Computed values

Q: What does SevenNet-l3i5 (machine-learned potential) give for orthorhombic SrS₃ (space group Aea2) ((001)-plane biaxial strain: +2.4%) (remark: doubtful: it relaxed to a cell whose proportions differ from the given one's by over 8%)?
A: The volume is 26.8 A^3/atom.

Task: estimate the MACE-MPA-0 (machine-learned potential) result for rhombohedral BeHg₃S₂Te₂ (space group R3m) (in the unit cell of BeCd₃S₂Te₂).
Answer: elastic tensor component C44 8.86 GPa, isotropic Poisson ratio (VRH) 0.380, polycrystalline longitudinal sound velocity 3.094 km/s, polycrystalline transverse sound velocity 1.363 km/s and ΘD (elastic) 151.3 K

Q: What does GGA-PBEsol give for A15 Nb₃Al (under uniaxial strain of -0.5% in the [001] direction)?
A: The volume is 17.0 A^3/atom.

Task: estimate the r²SCAN result for tetragonal ordered In₀.₂₅Ga₀.₅Al₀.₂₅Sb (space group P-42m).
Answer: polycrystalline transverse sound velocity 2.388 km/s and ΘD (elastic) 252.7 K

Task: estimate the BEEF-vdW result for hexagonal ordered Hf₀.₅Zr₀.₅CuGa (space group P-6m2) (under uniaxial strain of +1% in the [0001] direction).
Answer: volume 16.8 A^3/atom

Q: What does LDA give for tetragonal CSe₂ (space group P4₂/mnm) (at 2 GPa) (remark: doubtful)?
A: The hole effective mass mh* harmonically averaged over directions is 0.536 m_0.

Experiment gives Fe0.2Co0.8 (alloy) a saturation moment per atom of 1.95 μB.
Task: estimate the HSE result for Co4Fe (space group R-3m).
Answer: magnetization M 2.08 μ_B/atom

In the lab, unstrained Rh (Fm-3m) shows a volume of 13.75 Å³/atom (diffraction).
Q: What does TPSS give for Rh ((110)-plane biaxial strain: +2%)?
A: The volume is 14.2 A^3/atom.